Computed values

orthorhombic AgMgN (#62) by PET-MAD-S 1.6 (machine-learned potential) -> formation energy -0.04 eV/atom
monoclinic Ge11Si4C (#6), neutral V_Ge center (site 7 of 11), 32 atoms/cell by DFT-PBEsol -> density of states within about 0.4 eV of the Fermi level 0.080 states/eV per atom
Cd3Sc, (0001) thin film, thickness ~7 Å, Zn replacing the outermost Cd atoms by DFT-PBEsol (remark: doubtful) -> density of states within about 0.2 eV of the Fermi level 0.688 states/eV per atom
Li2TiF6 (P42/mnm), (001) surface, 4.5 Å film by r2SCAN+D3(BJ)-ATM -> ionization potential 8.89 eV
orthorhombic NiFeB2 (#31), neutral V_B center (next to 2 B, 3 Fe and 4 Ni), 32 atoms/cell by DFT-PBE -> density of states within about 0.4 eV of the Fermi level 0.532 states/eV per atom, spin polarisation near the Fermi level -24.76 %, net spin moment of the cell 2.898 μB, largest spin moment on one atom 1.140 μB
AlGa3P4 (P-43m) by PET-OMAD-S+D3(BJ) (machine-learned potential) -> volume 19.7 Å³/atom
(110)-oriented zincblende gallium bismide surface (#216), d_slab = 11.2 Å by DFT-PBEsol -> surface energy 0.43 J/m2
AsSbSTe2 (C2/m), (010) surface, 6.1 Å film by DFT-PBE -> mean distance to the nearest neighbour 2.563 Å, distance between the film's outermost nuclei 4.330 Å, shortest distance between two atoms 2.135 Å
orthorhombic TiMgGeO5 (#38) by DFT-r2SCAN -> theoretical widest gap near the Fermi level 3.209 eV, theoretical gap between filled and empty levels 3.209 eV
ScAlO3 (R3c) by MACE-MPA-0 (machine-learned potential) -> volume 10.0 Å³/atom [expt.: ScAlO3 (Pnma): volume = 9.30 Å³/atom (293 K, diffraction)]
(11-20)-oriented rhombohedral AlSc3N4 surface (#166), d_slab = 6.3 Å by DFT-PBE -> surface energy 2.34 J/m2
(11-20)-oriented trigonal lutetium(III) fluoride surface (#164), d_slab = 5.8 Å by DFT-PBEsol -> electron affinity 1.69 eV
monoclinic Mo3S5Se (#8), Cl_S center (site 3 of 5), 20% Cl doping by DFT-PBE -> theoretical widest gap near the Fermi level 0.453 eV, theoretical gap between filled and empty levels 0.000 eV
trigonal Sc5YN6 (#164), neutral V_N center (site 3 of 3), 36 atoms/cell by DFT-r2SCAN -> mean outward shift of the defect site's first shell of neighbours 0.106 Å, largest shift of a host atom 0.106 Å
tetragonal TaScGe2Te2 (#99) by DFT (LDA) -> density of states within about 0.4 eV of the Fermi level 0.320 states/eV per atom
SiCO4 (P2), neutral Si vacancy (site 2 of 2), 36-atom cell by DFT-PBEsol -> net spin moment of the cell 4 μB, largest spin moment on one atom 0.587 μB